{"compound": "AuGa6La", "space_group": "P4/mmm, #123", "system": "(100) plane strained biaxially by -2%", "method": "LDA", "near-Fermi-level density of states (DOS, window half-width ≈ 0.2 eV) [states/eV per atom]": 0.263}
{"compound": "Na3InCl6", "space_group": "R-3", "method": "GGA-PBEsol", "average electron effective mass [m0]": 0.61}
{"compound": "wurtzite gallium phosphide", "method": "GGA-PBEsol", "remark": "without LO-TO splitting", "maximum zone-center phonon frequency (no LO-TO splitting) [cm-1]": 368, "expt.": "GaP (F-43m): highest zone-centre phonon 366 cm⁻¹ (300 K, infrared reflectivity)"}
{"compound": "In7P5Sb2", "space_group": "R3m, #160", "method": "r²SCAN+D4", "calculated energy band gap [eV]": 0.00}
{"compound": "Au6TaV", "space_group": "Cmmm, #65", "method": "LDA", "near-Fermi-level density of states (DOS, window half-width ≈ 0.2 eV) [states/eV per atom]": 0.729, "electron spin polarization in an energy window around E_F [%]": 45.21, "max. atomic spin moment m_s [Bohr magnetons]": 2.042}
{"compound": "AgPtTi6", "space_group": "Pm-3, #200", "method": "GGA-PBEsol", "lowest Γ-point phonon frequency excluding acoustic modes (imaginary reported as negative) [cm-1]": 118.6, "λ": 0.591, "electron mean free path λ (300 K) [nm]": 2.769}
{"compound": "RbBrF6 (rubidium hexafluorobromate)", "space_group": "R-3m, #166", "method": "r²SCAN", "remark": "without LO-TO splitting", "maximum zone-center phonon frequency (no LO-TO splitting) [cm-1]": 563, "expt.": "RbBrF6 (R-3): highest zone-centre phonon 564 cm⁻¹ (powder, Raman spectroscopy at room temperature)"}
{"compound": "Ru2VZr", "space_group": "P4/mmm, #123", "method": "GGA-PBEsol", "remark": "without LO-TO splitting", "maximum zone-center phonon frequency (no LO-TO splitting) [cm-1]": 296}
{"compound": "ω-niobium", "space_group": "P6/mmm, #191", "method": "HSEsol", "calculated energy band gap [eV]": 0.00, "expt.": "Nb (Im-3m): band gap 0 eV (a metal, no gap)"}
{"compound": "SrTe (strontium telluride)", "space_group": "P63/mmc, #194", "method": "r²SCAN", "calculated smallest direct gap [eV]": 2.533, "expt.": "SrTe (Fm-3m): smallest direct gap 3.6 eV (optical spectroscopy)"}
{"compound": "InGa3N4", "space_group": "Amm2", "method": "r²SCAN", "mean atomic volume [A^3/atom]": 12.4}
{"compound": "YScGa2N4", "space_group": "P4/mmm", "method": "r²SCAN", "near-Fermi-level density of states (DOS, window half-width ≈ 0.2 eV) [states/eV per atom]": 0.090}
{"compound": "AgNiSn", "space_group": "P42/mmc, #131", "method": "HSE", "remark": "without LO-TO splitting", "maximum zone-center phonon frequency (no LO-TO splitting) [cm-1]": 240}
{"compound": "Al6HfZn3Zr2", "space_group": "C2/m, #12", "method": "r²SCAN", "E_form [eV per atom]": -0.49}
{"compound": "Ge3PbSi3Sn", "space_group": "Pm, #6", "system": "(001) plane strained biaxially by +1.6%", "method": "PBEsol0", "mean atomic volume [A^3/atom]": 24.8}
{"compound": "stannite-type copper zinc germanium selenide", "system": "under +1.8% shear between [001] and [100]", "method": "r²SCAN", "E_strain [meV per atom]": 0.919, "shear stress σ_s [GPa]": 0.754}
{"compound": "BaSr3Ni4Si4", "space_group": "I4mm", "system": "at 1 GPa", "method": "r²SCAN", "calculated energy band gap [eV]": 0.00}
{"compound": "Er2Ni2Sn", "space_group": "Immm", "method": "HSE", "remark": "not the ground state", "calculated energy band gap [eV]": 0.00}
{"compound": "MgCd4SeTe4", "space_group": "R3m", "method": "PET-OMAD-S+D3(BJ) (machine-learned potential)", "modulus of rigidity (Hill average) [GPa]": 11.66, "E_VRH [GPa]": 32.19, "elastic stiffness c11 [GPa]": 65.40, "elastic stiffness c12 [GPa]": 37.01, "elastic stiffness c13 [GPa]": 33.06, "elastic stiffness c33 [GPa]": 68.31}
{"compound": "A15 AlV3", "system": "+1.5% strain applied along the [110] axis", "method": "LDA", "net magnetic moment μ [μB per atom]": 0.00}
{"compound": "CuRuTa2", "space_group": "Cmmm, #65", "method": "r²SCAN+D3(BJ)", "near-Fermi-level density of states (DOS, window half-width ≈ 0.2 eV) [states/eV per atom]": 0.633, "Fermi-surface average of v_F [10⁵ m/s]": 5.103}
{"compound": "ScHfW4", "space_group": "F-43m", "method": "PET-OMAD-S (machine-learned potential)", "E_form [eV per atom]": -0.08}
{"compound": "F6NiSn", "space_group": "R-3, #148", "system": "-1% strain applied along the [0001] axis", "method": "LAK", "net magnetic moment μ [μB per atom]": 0.25}
{"compound": "AlCl6NaRb2", "space_group": "Fm-3m, #225", "method": "evGW0@r²SCAN", "absorption edge at α = 10 μm⁻¹ [eV]": 9.310, "589 nm reflectivity [%]": 5.206, "optical constant n at 589 nm": 1.591, "extinction coefficient κ (λ = 589 nm)": 0.000, "optical constant n at 193 nm": 1.717, "extinction coefficient κ (λ = 193 nm)": 0.000}
{"compound": "RbCsPtF6", "space_group": "P312", "method": "GGA-PBEsol", "remark": "doubtful", "orientationally averaged effective hole mass (harmonic average) [m0]": 7.804}
{"compound": "TmZn2", "space_group": "Imma", "method": "r²SCAN", "remark": "doubtful", "E_form [eV per atom]": -0.41}
{"compound": "wurtzite CdO", "space_group": "P63mc", "method": "r²SCAN", "length of lattice vector a [Å]": 3.652, "cell length c [Å]": 5.627, "density ρ [g/cm^3]": 6.562, "mean NN distance [Å]": 2.190, "Cd–neighbour distance averaged over the 4 closest atoms [Å]": 2.198, "expt.": "CdO (cubic, Fm-3m): density 8150 kg/m³, or 8.15 g/cm³ (298 K)"}
{"compound": "AsCaPd2Si", "space_group": "I4mm, #107", "method": "GGA-PBEsol", "bulk elastic modulus [GPa]": 111}
{"compound": "CIr2N3Pt2Sr4", "space_group": "Fmmm, #69", "method": "MACE-MPA-0 (machine-learned potential)", "modulus of rigidity (Hill average) [GPa]": 34.33, "E_VRH [GPa]": 90.57, "ω_max(Γ) of the simulation cell [cm-1]": 865.8, "polycrystalline Poisson's ratio ν (Hill average)": 0.319, "longitudinal sound velocity v_l (polycrystalline) [km s⁻¹]": 3.927, "aggregate shear-wave velocity V_S [km s⁻¹]": 2.024}
{"compound": "NTa2Ti", "space_group": "P4/nmm, #129", "method": "HISS", "calculated energy band gap [eV]": 0.00}
{"compound": "ordered CaZn2Al0.5Ga1.5", "space_group": "C222, #21", "method": "optB86b-vdW", "remark": "doubtful: it includes the strain energy of another functional's geometry", "E_mix (ref. CaZn2Al2 and CaZn2Ga2, both I4/mmm) [meV per atom]": -0.260}
{"compound": "AuGaLaSr", "space_group": "F-43m, #216", "method": "GGA-PBEsol", "bulk elastic modulus [GPa]": 54}